Simulation summary

According to PBEsol, CaPbSe2 [R-3m] (remark: without LO-TO splitting) has a highest-frequency Γ mode without LO–TO splitting of 196 cm⁻¹.

At the PBEsol level, rock-salt ScN [Fm-3m] (-2.25% biaxial strain in the (001) plane) (remark: without LO-TO splitting) shows a highest-frequency Γ mode without LO–TO splitting of 379 cm⁻¹. In the lab, ScN (Fm-3m) shows a highest zone-centre phonon of 340.7 cm⁻¹ (film, spectroscopic ellipsometry).

At the GFN1-xTB (tight binding) level, diamond cubic Si [Fd-3m] (remark: without LO-TO splitting) shows a highest-frequency Γ mode without LO–TO splitting of 440 cm⁻¹. Experimentally, it has a highest zone-centre phonon of 520 cm⁻¹ (Raman scattering).

According to PBEsol, AlInN2 [P-4m2] (in the unit cell of ScInN2) (remark: without LO-TO splitting) has a highest-frequency Γ mode without LO–TO splitting of 509 cm⁻¹.

According to PET-OMat-S (machine-learned potential), ThSb2 [P4/nmm] (remark: without LO-TO splitting) has a highest-frequency Γ mode without LO–TO splitting of 134 cm⁻¹.

At the PBE+D3(BJ) level, TaSnSe4 [P-3m1] (remark: without LO-TO splitting) shows a highest-frequency Γ mode without LO–TO splitting of 269 cm⁻¹.

According to PBE+D3(BJ), S [P3221] (remark: without LO-TO splitting) has a highest-frequency Γ mode without LO–TO splitting of 460 cm⁻¹. In the lab, S (Fddd) shows a highest zone-centre phonon of 476.8 cm⁻¹ (vibrational spectroscopy below 20 K).

According to PBE+D3(BJ), WMoTe4 [Cm] (under an applied pressure of 2 GPa) (remark: without LO-TO splitting) has a highest-frequency Γ mode without LO–TO splitting of 281 cm⁻¹.

According to PET-OMat-S (machine-learned potential), SnSi5 [P3m1] (remark: without LO-TO splitting) has a highest-frequency Γ mode without LO–TO splitting of 478 cm⁻¹.

According to PBEsol, ScAl3O6 [P-3m1] (-3% biaxial strain in the (0001) plane, other dimensions held) (remark: without LO-TO splitting) has a highest-frequency Γ mode without LO–TO splitting of 842 cm⁻¹.

According to MACE-MPA-0 (machine-learned potential), HfTa3Si4 [Pmm2] (remark: without LO-TO splitting) has a highest-frequency Γ mode without LO–TO splitting of 344 cm⁻¹.

At the EAM (force field) level, L10 AuCu [P4/mmm] (+1% biaxial strain parallel to (001), zero out-of-plane strain) (remark: without LO-TO splitting) shows a highest-frequency Γ mode without LO–TO splitting of 205 cm⁻¹.

At the PBE level, NbSiC2 [P63mc] (remark: without LO-TO splitting) shows a highest-frequency Γ mode without LO–TO splitting of 688 cm⁻¹.

At the SevenNet-0 (machine-learned potential) level, PbMgFeH6 [F-43m] (remark: without LO-TO splitting) shows a highest-frequency Γ mode without LO–TO splitting of 1902 cm⁻¹.

According to PET-MAD-S 1.6+D3(BJ) (machine-learned potential), cubic Ba2BiTaO6 [Fm-3m] (-1.5% uniaxial strain along [001]) (remark: without LO-TO splitting) has a highest-frequency Γ mode without LO–TO splitting of 802 cm⁻¹.

According to PBE, V2SiN2S2 [P-6m2] ((0001) in-plane biaxial strain of -0.8%) (remark: without LO-TO splitting) has a highest-frequency Γ mode without LO–TO splitting of 920 cm⁻¹.